Within PBE, HfZrO4 in P21/m is found to have a lattice constant a of 6.370 Å, a lattice constant b of 3.607 Å, a lattice constant c of 6.373 Å, a density of 8.112 g/cm³, a mean distance to the nearest neighbour of 2.069 Å and a β of the conventional cell of 111.1 °.

Au2ZnGeS4 in I-42m was studied in PBEsol, where its lattice constant a equals 5.375 Å, its lattice constant c equals 11.58 Å, its density equals 6.554 g/cm³, its mean distance to the nearest neighbour equals 2.333 Å, its shortest distance from S to its first shell of neighbours equals 2.275 Å and its longest distance from S to its first shell of neighbours equals 2.470 Å.

Within PBEsol, In4P3As in Amm2 is found to have a lattice constant a of 4.196 Å, a lattice constant b of 8.390 Å, a lattice constant c of 11.85 Å, a density of 4.992 g/cm³, a mean distance to the nearest neighbour of 2.556 Å and a shortest distance from As to its first shell of neighbours of 2.603 Å.

Fe4Zn13Si4 in F-43m was studied in PBE, where its lattice constant a equals 10.69 Å.

Sc2AlGaO6 in R-3 (15 GPa) was studied in PBE, where its lattice constant a equals 5.145 Å, its lattice constant c equals 12.66 Å, its density equals 4.851 g/cm³ and its mean distance to the nearest neighbour equals 1.906 Å.

LiInHf2O6 in Pmm2 (12 GPa) was studied in PBEsol, where its lattice constant a equals 3.669 Å, its lattice constant b equals 8.017 Å, its lattice constant c equals 4.158 Å, its density equals 7.805 g/cm³, its mean distance to the nearest neighbour equals 2.002 Å and its shortest distance from O to its first shell of neighbours equals 1.923 Å.

Within PBEsol, BiInH6 in I4/mmm is found to have a lattice constant a of 5.651 Å, a lattice constant c of 8.002 Å, a density of 4.287 g/cm³ and a mean distance to the nearest neighbour of 1.944 Å.

HfMo3N4 in P-3m1 ((0001) biaxial strain, ε = -4.5%) was studied in r2SCAN, where its lattice constant a equals 2.768 Å, its lattice constant c equals 11.74 Å, its density equals 11.13 g/cm³, its mean distance to the nearest neighbour equals 2.152 Å, its shortest distance from N to its first shell of neighbours equals 2.133 Å and its longest distance from N to its first shell of neighbours equals 2.234 Å.

Ba4Ta2O9 in P63/m (-2.4% biaxial strain in the (0001) plane) was studied in PBEsol, where its lattice constant a equals 5.902 Å, its lattice constant c equals 16.86 Å, its density equals 6.891 g/cm³, its mean distance to the nearest neighbour equals 2.137 Å, its shortest distance from Ba to its first shell of neighbours equals 2.596 Å and its longest distance from Ba to its first shell of neighbours equals 3.195 Å. Measurements on unstrained Ba4Ta2O9 (P63/m) find a = 6.189, c = 16.128 Å (diffraction).

WMoN3F3 in Cm ((100) biaxial strain, ε = +1.2%) was studied in PBEsol, where its lattice constant a equals 7.791 Å, its lattice constant b equals 8.080 Å, its lattice constant c equals 3.991 Å, its density equals 5.007 g/cm³, its mean distance to the nearest neighbour equals 1.857 Å and its shortest distance from N to its first shell of neighbours equals 1.698 Å.

InGa2Al3N6 in Cm ((010) biaxial strain, ε = +1.2%) was studied in PBE, where its lattice constant a equals 12.07 Å, its lattice constant b equals 3.199 Å, its lattice constant c equals 7.751 Å, its density equals 4.818 g/cm³, its mean distance to the nearest neighbour equals 1.941 Å and its shortest distance from Ga to its first shell of neighbours equals 1.950 Å.

Si2CGe in P3m1 (+1.6% biaxial strain in the (11-20) plane) was studied in PBE, where its lattice constant a equals 3.511 Å, its lattice constant c equals 11.99 Å, its density equals 3.705 g/cm³, its mean distance to the nearest neighbour equals 2.078 Å, its shortest distance from C to its first shell of neighbours equals 1.916 Å and its longest distance from C to its first shell of neighbours equals 2.124 Å.

Sr2TiPbO6 in Amm2 was studied in PBE, where its lattice constant a equals 8.091 Å, its lattice constant b equals 5.913 Å, its lattice constant c equals 6.047 Å, its density equals 6.041 g/cm³, its mean distance to the nearest neighbour equals 2.075 Å and its shortest distance from Sr to its first shell of neighbours equals 2.568 Å.

Within PBEsol, La6CdInC2 in P4/mmm (+1.6% biaxial strain in the (110) plane) is found to have a lattice constant a of 5.175 Å, a lattice constant c of 10.47 Å, a density of 6.424 g/cm³, a mean distance to the nearest neighbour of 2.798 Å, a shortest distance from Cd to its first shell of neighbours of 3.607 Å and a longest distance from Cd to its first shell of neighbours of 3.711 Å.

Within PBE, GaBAs2 in R3m (6 GPa) is found to have a lattice constant a of 3.650 Å, a lattice constant c of 18.36 Å, a density of 5.417 g/cm³, a mean distance to the nearest neighbour of 2.160 Å, a shortest distance from B to its first shell of neighbours of 2.050 Å and a longest distance from B to its first shell of neighbours of 2.197 Å.

beta-Li3VO4 was studied in PBEsol, where its lattice constant a equals 6.295 Å, its lattice constant b equals 5.423 Å, its lattice constant c equals 4.922 Å, its density equals 2.683 g/cm³, its mean distance to the nearest neighbour equals 1.805 Å and its shortest distance from V to its first shell of neighbours equals 1.713 Å. Experiment gives it a = 6.326, b = 5.446, c = 4.947 Å (diffraction, on the paper's own axes).

GeSi3O8 in Fmm2 was studied in r2SCAN, where its lattice constant a equals 5.317 Å, its lattice constant b equals 12.73 Å, its lattice constant c equals 12.99 Å, its density equals 2.152 g/cm³, its mean distance to the nearest neighbour equals 1.613 Å and its shortest distance from Si to its first shell of neighbours equals 1.595 Å.

In4Te2SeS in P3m1 ((0001) biaxial strain, ε = -1.5%) was studied in PBE+D3(BJ), where its lattice constant a equals 4.070 Å, its lattice constant c equals 17.01 Å, its density equals 5.617 g/cm³, its mean distance to the nearest neighbour equals 2.706 Å, its shortest distance from Se to its first shell of neighbours equals 2.663 Å and its longest distance from Se to its first shell of neighbours equals 2.663 Å.

Within PBE, Nb5O12 in C2 is found to have a lattice constant a of 11.50 Å, a lattice constant b of 7.962 Å, a lattice constant c of 6.619 Å, a density of 3.784 g/cm³, a mean distance to the nearest neighbour of 1.864 Å and a β of the conventional cell of 108.1 °.

Within PBEsol, FeSb2 in I4/mcm (uniaxially strained by +0.5% along [001]) is found to have a lattice constant a of 6.276 Å, a lattice constant c of 5.694 Å, a density of 8.865 g/cm³, a mean distance to the nearest neighbour of 2.741 Å, a shortest distance from Sb to its first shell of neighbours of 2.741 Å and a longest distance from Sb to its first shell of neighbours of 3.525 Å. When unstrained FeSb2 (marcasite, Pnnm) is measured, the density is 8.27 g/cm³ (from X-ray cell).

Within PBEsol, a two-dimensional crystal of WSeTe (+0.5% uniaxial strain along the shortest lattice vector) is found to have a lattice constant a of 3.397 Å, a lattice constant b of 5.824 Å, a mean distance to the nearest neighbour of 2.583 Å, a height between the outermost atoms of 3.764 Å, a shortest distance from W to its first shell of neighbours of 2.521 Å and a longest distance from W to its first shell of neighbours of 2.714 Å.

Ge3C5 in Cm was studied in rev-vdW-DF2, where its lattice constant a equals 12.20 Å, its lattice constant b equals 3.119 Å, its lattice constant c equals 5.377 Å, its density equals 4.525 g/cm³, its mean distance to the nearest neighbour equals 1.619 Å and its β of the conventional cell equals 94.42 °.

NdCr4B in P6/mmm was studied in PBE, where its lattice constant a equals 5.231 Å and its lattice constant c equals 7.069 Å.

Within PBE, FePtPdNi in Pmmm (-1.2% biaxial strain in the (010) plane) is found to have a lattice constant a of 3.632 Å, a lattice constant b of 3.901 Å, a lattice constant c of 3.822 Å, a density of 12.76 g/cm³, a mean distance to the nearest neighbour of 2.636 Å and a shortest distance from Pd to its first shell of neighbours of 2.636 Å.